| compound | space group | system | functional | remark | result | experimental value |
|---|---|---|---|---|---|---|
| WMo$_2$N$_3$ | P-6m2 | - | PET-MAD-S 1.6 (machine-learned potential) | - | ΔE$_f$ -0.4 eV atom⁻¹ | - |
| SnSi$_3$O$_8$ | Cmmm | - | GGA-PBEsol | - | crystallographic density D$_x$ 5.155 g/cm³; mean nearest-neighbor separation 1.809 Å; a-axis length 6.040 Å; b lattice parameter 6.222 Å; unit-cell parameter c 5.673 Å; mean distance d$_{avg}$ of the 6 nearest atoms from the Sn site 2.008 Å | - |
| chalcopyrite MgSiP$_2$ | - | +3% (001) biaxial strain | PET-OMAD-S (machine-learned potential) | - | strain energy per atom 7.162 meV per atom; average in-plane normal stress (+ tensile, − compressive) 1.740 GPa | - |
| InGaSSe | P-6m2 | +1.5% (0001) biaxial strain | PET-OMAD-S+D3(BJ) (machine-learned potential) | - | strain energy per atom 3.303 meV per atom; average in-plane normal stress (+ tensile, − compressive) 1.453 GPa | - |
| Sn$_2$SSe$_3$ | P-3m1 | pressurized to 0.5 GPa | LDA | - | calculated E$_g$ (direct) 0.819 eV | - |
| MnFePtPd5 | Pmmm | - | SevenNet-0 (machine-learned potential) | - | ΔE$_f$ -0.2 eV atom⁻¹ | - |
| RbK2Mn2F7 | I4/mmm, tetragonal | +1.5% (001) biaxial strain | GGA-PBE | not the ground state | m$_e$* 0.52 m_0 | - |
| WReS$_3$Te | P3m1 | - | PBE+D3(BJ) | - | DOS within ~0.2 eV of E$_F$ 0.349 states/eV per atom | - |
| α-ThSi2-type LaSi$_2$ | I4$_1$/amd | under +6.75% shear between [110] and [001] | r2SCAN+D3(BJ) | - | calculated band-gap energy 0.0 eV | unstrained LaSi2 (I41/amd): band gap = 0 eV (a metal, no gap) |
| TiSiC$_2$ | R3m | - | GGA-PBE | - | lowest zone-center optical phonon frequency (negative if imaginary) 172.0 1/cm | - |
| PdPt3 | Pm-3m | - | LDA | without LO-TO splitting | highest phonon wavenumber at q = 0 (without LO–TO splitting) 220 1/cm | - |
| Fe3Co3Ga2C | P4mm | +1% biaxial strain in the (001) plane | PET-OMat-S (machine-learned potential) | - | volume 11 Å^3/atom | - |
| zinc-blende SnC | - | - | r2SCAN+rVV10 | - | volume 16 Å^3/atom | - |
| CsKAgBiBr$_6$ | F-43m | +1.5% (110) biaxial strain | PET-MAD-S 1.6 (machine-learned potential) | - | volume 36 Å^3/atom | - |
| Zr2TaCo2Si3 | Cmc21 | +1.6% biaxial strain in the (001) plane | GGA-PBE | - | DOS within ~0.4 eV of E$_F$ 0.650 states/eV per atom | - |
| SiGe | Cm | - | GGA-PBE | - | calculated E$_g$ (direct) 0.271 eV | - |